First-principles data

* SiP2O7 [P63/m], +2% biaxial strain in the (0001) plane, other dimensions held: DFT-PBEsol (remark: without LO-TO splitting) ω_max(Γ) 1238 1/cm; vs expt.: unstrained SiP2O7 (cubic, Pa-3): highest zone-centre phonon 1234 cm⁻¹ (polycrystal, Ag mode, Raman spectroscopy)
* barium lithium orthosilicate [I-42m]: DFT-r2SCAN volume 12.3 A^3/atom; vs expt.: Li2BaSiO4 (P63cm): volume 12.55 Å³/atom (298 K, diffraction)
* Mg2VO3 [Immm]: vdW-DF-C09 computed bandgap 1.10 eV
* RhPdAs [P4/nmm]: SevenNet-l3i5 (machine-learned potential) formation energy per atom -0.44 eV per atom
* barium ferroniobate [Fm-3m]: DFT-r2SCAN crystallographic density D_x 6.459 g/cm³, average distance from each atom to its closest neighbor 2.180 Å, unit-cell parameter a 8.114 Å, minimum Fe–neighbor distance d_min 2.055 Å
* Sc2MnCuIn4 [Amm2]: DFT-PBEsol volume 19.5 A^3/atom
* Y2CoMoO6 [R-3]: vdW-DF-cx (remark: not the ground state) largest single-site spin moment (m_max) 1.723 Bohr magnetons
* Ta5Al [C2/m], at 9 GPa: DFT-r2SCAN average DOS within approximately ±0.2 eV of the Fermi level 0.706 states/eV per atom
* AlB3N4 [Cm]: ωB97X computed direct gap E_g,dir 9.575 eV
* Hf2Zr3N5 [I4/mmm]: DFT-r2SCAN crystallographic density D_x 9.832 g/cm³, average distance from each atom to its closest neighbor 2.257 Å, unit-cell parameter a 3.221 Å, cell parameter along the c axis 22.82 Å, average distance from the Zr site to its 6 nearest neighbors 2.287 Å
* LaZn3Al [I4mm], under uniaxial strain of +0.8% in the [110] direction: WC volume 19.1 A^3/atom
* HgPbZn2S3Se [Cm], fixed CdHgZn2S3Se cell: DFT-PBEsol (remark: doubtful: the gap is so narrow that the bands may be inverted) electron band mass 0.20 mₑ